{"compound": "ε-TaN", "space_group": "P-62m, #189", "system": "at p = 6 GPa", "method": "DFT (LDA)", "volume [Å³/atom]": 11, "experiment": "TaN (P-62m) at ambient pressure: volume = 11.34 Å³/atom (diffraction)"}